First-principles data

According to r2SCAN, ZrCo₆Ge₃Si₃ [P6̄m2] (+2% biaxial strain in the (0001) plane) has an average volume per atom of 12.7 Å³ per atom. At the PBE+U level, Cu2MnTlF7 [C2/c] shows an average volume per atom of 14.8 Å³ per atom. At the PET-OMat-S (machine-learned potential) level, nickel germanide (NiGe) [P6₃/mmc] shows an average volume per atom of 14.1 Å³ per atom. Measurements on NiGe (Pnma) find a volume of 13.40 Å³/atom (diffraction). According to r2SCAN, La₃Ta₂N₃O₄ [I4̄m2] (-0.75% uniaxial strain along [110]) has an average volume per atom of 14.1 Å³ per atom. According to PET-OMAD-S (machine-learned potential), cesium strontium bromide (CsSrBr₃) [Pnma] (-1.5% uniaxial strain along [010]) has an average volume per atom of 39.2 Å³ per atom. At the PBE level, WMoO₆ [P4mm] shows an average volume per atom of 14.4 Å³ per atom. According to PBEsol, GST (Ge₂Sb₂Te₅) [Cm] has an average volume per atom of 29.9 Å³ per atom. At the PBE level, Ta₂TiVC₄ [P2/m] shows an average volume per atom of 10.4 Å³ per atom. At the EAM (force field) level, trinickel aluminide (Ni₃Al) [Fm3̄m] (at 12 GPa) shows an average volume per atom of 11.3 Å³ per atom. At the PET-MAD-S 1.6+D3(BJ) (machine-learned potential) level, ScInN2 [R-3m] (-1.2% uniaxial strain along [1-100]) shows an average volume per atom of 11.7 Å³ per atom. According to PBEsol, beta-tin-type indium antimonide has an average volume per atom of 26.7 Å³ per atom. In the lab, InSb (F-43m) shows a volume of 34.12 Å³/atom (diffraction). At the PBE level, cubic Ag2O [Pn-3m] shows an average volume per atom of 18.6 Å³ per atom. Measurements on it find a volume of 17.50 Å³/atom (diffraction). At the SevenNet-l3i5 (machine-learned potential) level, W₃Nb₃Al₂C₄ [P3m1] shows an average volume per atom of 13.2 Å³ per atom. According to r2SCAN, TaNbW₂As₈ [Cm] (-1% biaxial strain in the (100) plane) has an average volume per atom of 17.3 Å³ per atom. According to MACE-MPA-0 (machine-learned potential), ZnCdGaAl₃O₈ [R3m] has an average volume per atom of 10.5 Å³ per atom. According to WC, boron subphosphide (B₆P) [R3̄m] (at 1.5 GPa) has an average volume per atom of 8.9 Å³ per atom.